{"formula": "wurtzite BAs", "xc": "GW (G0W0 from PBEsol)", "computed bandgap [eV]": 1.70, "observed": "BAs (zincblende, F-43m): band gap = 1.82 eV"}
{"formula": "ordered Ga₀.₅Al₀.₅As", "sg": "P3m1, #156", "case": "at 1 GPa", "xc": "PBE", "CBM effective mass [m₀]": 0.06}
{"formula": "NbW₃C₄", "sg": "Imm2, #44", "xc": "PBE", "longest center-to-vertex distance in the C coordination polyhedron [angstrom]": 2.260}
{"formula": "La₂NCl₃", "sg": "Ibam, #72", "case": "+0.5% biaxial strain in the (001) plane", "xc": "HSE06@PBE", "computed bandgap [eV]": 4.75}
{"formula": "AuSbO₂", "sg": "R-3m, #166", "xc": "PBE+U", "density of states within about 0.2 eV of the Fermi energy [states/eV per atom]": 0.573, "avg. Fermi velocity v_F [10⁵ m/s]": 3.511}
{"formula": "TaWC₂", "sg": "Pmm2, #25", "case": "+1% biaxial strain in the (001) plane", "xc": "r²SCAN", "density of states within about 0.2 eV of the Fermi energy [states/eV per atom]": 0.607, "avg. Fermi velocity v_F [10⁵ m/s]": 3.747, "ΔE vs. the undeformed cell [meV per atom]": 4.949, "direction-averaged in-plane stress σ_ip (positive for tension) [GPa]": 7.253}
{"formula": "Li₂InPb", "sg": "Fm-3m, #225", "case": "+1% biaxial strain in the (001) plane", "xc": "r²SCAN", "remark": "doubtful: the k-mesh, or the interpolation on it, may be too coarse", "density of states within about 0.2 eV of the Fermi energy [states/eV per atom]": 0.299, "avg. Fermi velocity v_F [10⁵ m/s]": 12.15}
{"formula": "ordered Hf₀.₂₅Zr₀.₂₅Ti₀.₅Se₂", "sg": "Pmm2, #25", "xc": "MACE-MPA-0 (machine-learned potential)", "formation energy per atom [eV per atom]": -1.05}
{"formula": "Hf₂PtNiSn₂", "sg": "R3m, #160", "case": "-0.75% biaxial strain in the (0001) plane", "xc": "MACE-MPA-0 (machine-learned potential)", "ΔE vs. the undeformed cell [meV per atom]": 1.749, "direction-averaged in-plane stress σ_ip (positive for tension) [GPa]": -1.858}
{"formula": "Li₃Zn", "sg": "Fm-3m, #225", "xc": "PBEsol", "density of states within about 0.2 eV of the Fermi energy [states/eV per atom]": 0.454, "avg. Fermi velocity v_F [10⁵ m/s]": 7.433}
{"formula": "FeSi2", "sg": "P4/mmm", "xc": "PET-OMat-S (machine-learned potential)", "V/N [Å3/atom]": 12.5, "observed": "volume = 12.88 Å³/atom (diffraction)"}
{"formula": "delta-MoN", "sg": "P6₃mc, #186", "case": "+0.75% uniaxial strain along [0001]", "xc": "PET-MAD-S 1.6 (machine-learned potential)", "ΔE vs. the undeformed cell [meV per atom]": 0.625, "uniaxial stress (tension positive) [GPa]": 2.808}
{"formula": "ordered Sc₀.₅Al₀.₅N", "sg": "P3m1, #156", "case": "+2.4% uniaxial strain along [11-20]", "xc": "PBE", "ΔE vs. the undeformed cell [meV per atom]": 3.676, "uniaxial stress (tension positive) [GPa]": 3.859}
{"formula": "Fe7W", "sg": "Im-3m", "xc": "WC", "density of states within about 0.2 eV of the Fermi energy [states/eV per atom]": 0.602, "spin polarization near E_F [%]": 8.86, "largest single-site spin moment (m_max) [μB]": 2.412}
{"formula": "In₅GaP₆", "sg": "P31m, #157", "xc": "PBE", "lowest q = 0 optical phonon frequency ν_opt (minus sign if imaginary) [cm^-1]": 54.80}
{"formula": "MgGeN₂", "sg": "R3m, #160", "xc": "LDA", "lowest q = 0 optical phonon frequency ν_opt (minus sign if imaginary) [cm^-1]": 153.5}
{"formula": "ScB₃N₄", "sg": "Imm2, #44", "xc": "optB88-vdW", "formation energy per atom [eV per atom]": -0.64}
{"formula": "SnGeCO", "sg": "P3m1", "xc": "PBE+D3(BJ)", "remark": "doubtful", "V/N [Å3/atom]": 14.8}
{"formula": "BaCo₂Cr₂O₈", "sg": "R-3, #148", "xc": "PBE+U", "formation energy per atom [eV per atom]": -1.94}
{"formula": "ordered GaP₀.₄As₀.₆", "sg": "I-4m2, #119", "case": "-0.5% uniaxial strain along [100]", "xc": "vdW-DF-C09", "CBM effective mass [m₀]": 0.04}
{"formula": "CoO", "sg": "R-3m, #166", "xc": "PBEsol", "V/N [Å3/atom]": 8.8, "observed": "CoO (Fm-3m): volume = 9.65 Å³/atom (diffraction)"}
{"formula": "ordered Ge₁.₅Sn₁.₅N₄", "sg": "R3, #146", "xc": "PET-OMAD-S (machine-learned potential)", "formation energy per atom [eV per atom]": 0.09}
{"formula": "Zr7P4O8", "sg": "P-1", "xc": "PBEsol", "hole effective mass m_h* harmonically averaged over directions [m₀]": 0.972}
{"formula": "ordered Mg₂Sn₀.₅Si₀.₅O₄", "sg": "P3m1, #156", "case": "+1.5% uniaxial strain along [0001]", "xc": "revTPSS", "hole effective mass m_h* harmonically averaged over directions [m₀]": 3.409, "ΔE vs. the undeformed cell [meV per atom]": 1.953, "uniaxial stress (tension positive) [GPa]": 3.979}
{"formula": "CsRbSn2Cl6", "sg": "P4/mmm", "xc": "PBEsol", "V/N [Å3/atom]": 33.2}
{"formula": "Cs₂AuScI₆", "sg": "P4/mmm, #123", "xc": "PBE", "formation energy per atom [eV per atom]": -1.20}
{"formula": "Li₈HfO₆", "sg": "R-3, #148", "case": "+3% uniaxial strain along [0001]", "xc": "HSE06@PBE", "computed bandgap [eV]": 7.01}
{"formula": "La2YSc3O9", "sg": "P4/mmm", "xc": "PBE", "V/N [Å3/atom]": 13.3}
{"formula": "In3GaSe4", "sg": "P3m1", "case": "+1% biaxial strain in the (0001) plane", "xc": "PBE+D3(BJ)", "lattice parameter a [angstrom]": 4.002, "lattice parameter c [angstrom]": 16.50, "D_calc [g cm⁻³]": 5.299, "mean nearest-neighbour (NN) spacing [angstrom]": 2.625, "shortest In–X distance (X in the first shell) [angstrom]": 2.629, "longest center-to-vertex distance in the In coordination polyhedron [angstrom]": 2.792}
{"formula": "BeZnO₂", "sg": "I-42d, #122", "xc": "vdW-DF-cx", "remark": "doubtful: it includes the strain energy of another functional's geometry", "formation energy per atom [eV per atom]": -2.30}
{"formula": "VMn₂Tl", "sg": "Fm-3m, #225", "xc": "PBEsol", "remark": "doubtful; without LO-TO splitting", "highest-frequency Γ mode without LO–TO splitting [cm^-1]": 220}
{"formula": "ordered GaTe₀.₂₅Se₀.₇₅", "sg": "P-3m1, #164", "case": "+2.25% shear strain between [11-20] and [0001]", "xc": "rev-vdW-DF2", "computed bandgap [eV]": 0.42}